Calculated properties

Q: What does PBEsol give for Sr2ZrPbO6 (space group Fm-3m)?
A: The incompressibility is 146 GPa.

Task: estimate the LAK result for hexagonal tungsten rhenium selenide (WReSe4) (space group P-6m2, #187).
Answer: near-Fermi-level density of states (DOS, window half-width ≈ 0.2 eV) 0.323 states/eV per atom, near-EF spin polarization 99.75 % and largest atomic spin magnetic moment 1.121 μB

Task: estimate the PET-OMat-S (machine-learned potential) result for trigonal titanium molybdenum nitride (TiMoN) (space group P3m1, #156) (remark: without LO-TO splitting).
Answer: highest phonon wavenumber at q = 0 (without LO–TO splitting) 577 cm⁻¹

Q: What does rev-vdW-DF2 give for ScBN2 (space group P-6m2) (on the lattice of AlBN2) (remark: doubtful)?
A: The near-Fermi-level density of states (DOS, window half-width ≈ 0.4 eV) is 0.340 states/eV per atom.

Task: estimate the MACE-MPA-0 (machine-learned potential) result for hexagonal cobalt manganese phosphide (CoMnP) (space group P-62m, #189) (+1.5% uniaxial strain along [1-100], other dimensions held).
Answer: E(ε) − E(0) 2.136 meV per atom and uniaxial stress σ (positive in tension) 4.036 GPa

Task: estimate the MACE-MPA-0 (machine-learned potential) result for monoclinic Zn4S3Te (space group Cm, #8).
Answer: polycrystalline shear modulus in the Voigt-Reuss-Hill approximation 26.16 GPa and VRH Young's modulus 68.36 GPa

Task: estimate the SevenNet-l3i5 (machine-learned potential) result for tetragonal CoAl3 intermetallic (space group P4_2/mnm, #136).
Answer: polycrystalline shear modulus in the Voigt-Reuss-Hill approximation 38.93 GPa, VRH Young's modulus 105.0 GPa, single-crystal elastic constant C11 182.7 GPa, single-crystal elastic constant C12 98.70 GPa, single-crystal elastic constant C13 94.72 GPa and single-crystal elastic constant C33 122.8 GPa

Q: What does LAK give for HfZr2SiO8 (space group Amm2) (on the lattice of HfZr2TiO8)?
A: The electron band mass is 0.84 m0.

Q: What does PBE give for Ti3AlC2 (space group P63/mmc)?
A: The near-Fermi-level density of states (DOS, window half-width ≈ 0.4 eV) is 0.315 states/eV per atom.

Task: estimate the r2SCAN result for Ag3Sb (space group Pmm2) (-2% uniaxial strain along [001]).
Answer: volume per atom 19.7 Å^3/atom
As measured, unstrained Ag3Sb (Pmm2) has a volume of 18.69 Å³/atom (diffraction).

Task: estimate the PBE result for Ho3DyMn4P4 (space group Pmmn).
Answer: a-axis length 3.870 angstrom, unit cell dimension b 14.22 angstrom and length of lattice vector c 7.515 angstrom

Task: estimate the LDA result for Y2HfSiO7 (space group Cm) (+1% uniaxial strain along [001]).
Answer: first-shell Si bond distance (max.) 1.670 angstrom and average Poisson strain -0.318 %

Q: What does PBE give for trigonal CuFeOS (space group P3m1, #156) (on the lattice of CuFeOSe)?
A: The near-Fermi-level density of states (DOS, window half-width ≈ 0.2 eV) is 0.690 states/eV per atom, the average electron speed at the Fermi level is 1.634 10⁵ m/s, the near-EF spin polarization is -48.68 % and the largest atomic spin magnetic moment is 3.387 μB.

Task: estimate the r2SCAN result for a free-standing 2D crystal of cadmium cobalt bromide (CdCoBr4).
Answer: ionization potential 6.91 eV

Q: What does PBEsol give for tetragonal magnesium copper zinc oxide (MgCuZn2O4) (space group P-42m, #111)?
A: The N(EF) is 0.790 states/eV per atom, the near-EF spin polarization is -99.98 % and the largest atomic spin magnetic moment is 0.560 μB.

Task: estimate the PBE result for L12 Au3Ni (at 2 GPa) (remark: doubtful).
Answer: near-Fermi-level density of states (DOS, window half-width ≈ 0.2 eV) 0.637 states/eV per atom

Task: estimate the PBEsol result for WTiV2O8 (space group P2/m) (at 4 GPa).
Answer: magnetic moment per atom 0.28 Bohr magnetons per atom

Q: What does PBEsol give for a free-standing 2D crystal of W2MoS5Se?
A: The calculated Eg (direct) is 1.675 eV.

Task: estimate the PBEsol result for GaInY2As4 (space group P4/mmm).
Answer: volume per atom 23.0 Å^3/atom

Q: What does HSE06@PBE give for tetragonal zinc gallium selenide (ZnGa2Se4) (space group I-4, #82) (on the lattice of CdGa2Se4)?
A: The calculated VBM–CBM gap is 2.02 eV.
As measured, unstrained ZnGa2Se4 (defect chalcopyrite, I-4) has a band gap of 2.2 eV (298 K, approximate).

Task: estimate the r2SCAN+D3(BJ) result for InGa4AlP6 (space group R3) (+1% biaxial strain in the (0001) plane) (remark: without LO-TO splitting).
Answer: highest phonon wavenumber at q = 0 (without LO–TO splitting) 438 cm⁻¹

Task: estimate the vdW-DF result for orthorhombic tungsten rhenium oxide (WRe3O12) (space group Pmm2, #25).
Answer: formation energy from the elements -1.84 eV/atom

Q: What does LDA give for hexagonal Sc2Al intermetallic (space group P6_3/mmc, #194) (remark: doubtful: it includes the strain energy of another functional's geometry)?
A: The formation energy from the elements is -0.36 eV/atom.

Task: estimate the SevenNet-0 (machine-learned potential) result for monoclinic scandium tantalum oxide (ScTaO4) (space group P2_1/c, #14).
Answer: lowest ω_opt(Γ) (< 0 if imaginary) 70.13 cm⁻¹

Q: What does PBEsol give for Ga5Al5C6P2 (space group P3m1)?
A: The volume per atom is 13.5 Å^3/atom.

Task: estimate the PET-OMat-S (machine-learned potential) result for cubic Cu4NH (space group P-43m, #215) (+1.2% biaxial strain in the (001) plane) (remark: without LO-TO splitting).
Answer: highest phonon wavenumber at q = 0 (without LO–TO splitting) 1238 cm⁻¹

Task: estimate the PET-MAD-S 1.6 (machine-learned potential) result for monoclinic Zn4SSeTe2 (space group Cm, #8) (remark: without LO-TO splitting).
Answer: highest phonon wavenumber at q = 0 (without LO–TO splitting) 293 cm⁻¹

Task: estimate the PBEsol result for orthorhombic Co3Cu3Sn2 intermetallic (space group Pmm2, #25) (+2.4% uniaxial strain along [100]).
Answer: calculated VBM–CBM gap 0.00 eV

Task: estimate the RPBE result for orthorhombic Ba4AlSn3 intermetallic (space group Pmm2, #25) (+1.2% biaxial strain in the (001) plane).
Answer: near-Fermi-level density of states (DOS, window half-width ≈ 0.2 eV) 0.450 states/eV per atom, E(ε) − E(0) 1.968 meV per atom and mean in-plane stress σ∥ (positive = tensile) 0.660 GPa

Task: estimate the HSE06 result for Cr2Te3 (space group R-3) (+3.6% uniaxial strain along [0001]).
Answer: largest atomic spin magnetic moment 3.197 μB
Experimentally, Cr2Te3 (P-31c) has an ordered moment of 2.78 μB (for Cr, the largest of three Cr sites, by neutron scattering, on a single crystal).

Q: What does rigid-ion Morse (force field) give for orthorhombic magnesium zinc tin oxide (MgZnSn4O10) (space group Amm2, #38) (+1% biaxial strain in the (001) plane)?
A: The volume per atom is 13.1 Å^3/atom.

Q: What does HSE06@PBE give for cubic hafnium nitride (Hf3N4) (space group I-43d, #220)?
A: The calculated Eg (direct) is 3.071 eV.
Experimentally, Hf3N4 (cubic (c-Hf3N4), I-43d) has a band gap of 1.8 eV.